DFT results

1. InGaAl₅P₇ (#160), +2% equibiaxial strain in (0001), other strain components zero: revPBE0 calculated band gap 2.76 eV
2. zinc germanium dinitride (ZnGeN₂) (#166): hybrid DFT (HSE06) (remark: doubtful) calculated band gap 0.31 eV [measured: ZnGeN2 (Pna21): band gap = 3.2 eV]
3. Au₃Cu₄In₂ (#12), lattice parameters set to Au₃Ag₄In₂ values: AM05 calculated band gap 0.00 eV
4. Sr₄Ru₂CoNiSi₄ (#42): r²SCAN+rVV10 calculated band gap 0.00 eV
5. ScZrBi (#139), biaxially strained by -1.5% in the (110) plane: LDA (VWN) calculated band gap 0.00 eV
6. WMo₂TiSe₈ (#156): HSE06+D3(BJ) calculated band gap 0.00 eV
7. La₂NiAs (#62): hybrid DFT (HSE06) calculated band gap 0.00 eV
8. LuTlSe₂ (#166): hybrid DFT (HSE06) calculated band gap 1.55 eV
9. ramsdellite titanium(IV) oxide (#62), +2.4% [001] uniaxial strain, lateral dimensions fixed: r²SCAN+D3(BJ) calculated band gap 2.97 eV [measured: unstrained TiO2 (anatase, I41/amd): band gap = 3.18 eV]
10. AuCuBr₆ (#148): r²SCAN0 (remark: doubtful) calculated band gap 0.98 eV
11. ordered Ga₀.₅In₀.₅P₀.₇₅As₀.₂₅ (#119): evGW@r²SCAN calculated band gap 1.37 eV
12. Mg4Rh2PtAu (R-3m), +1% biaxial strain in the (0001) plane: DFT (PBEsol) calculated band gap 0.00 eV
13. YScNb₃C₄ (#8), biaxially strained by -2.4% in the (001) plane: HISS calculated band gap 0.00 eV
14. AlB2-type titanium diboride, applied [11̄00]–[112̄0] shear of +1.12%: hybrid DFT (HSE06) calculated band gap 0.00 eV [measured: unstrained TiB2 (P6/mmm): band gap = 0 eV (a metal, no gap)]
15. manganese(II) carbodiimide (MnCN₂) (#187), lattice parameters set to FeCN₂ values: PBEsol+DMFT calculated band gap 1.51 eV [measured: unstrained MnCN2 (R-3m): band gap = 3.4 eV (powder, 295 K, N K-edge X-ray emission and absorption)]
16. Sr₃Lu₄O₉ (#146): optB88-vdW calculated band gap 3.44 eV